HSE06@PBE run on Sn2F3I [Cmcm], +0.5% uniaxial strain along [100] finished: theoretical band gap E_g = 3.00 eV
rSCAN run on GaAlO3 (gallium aluminum oxide) [#148] finished: conduction-band effective mass = 0.33 mₑ
r2SCAN+D3(BJ) run on STO [#194], (0001)-plane biaxial strain: +3.6% finished: conduction-band effective mass = 0.69 mₑ; vs experiment: SrTiO3 (Pm-3m): electron mass = 1.8 mₑ (roughly, a density-of-states mass, at light doping, below 9 K, from the electronic specific heat, on Nb-doped single crystals)
LDA run on Na2MgSe2 (sodium magnesium selenide) [#72], uniaxially strained by +1.2% along [001] (remark: doubtful) finished: directionally averaged hole effective mass (harmonic mean) = 0.525 mₑ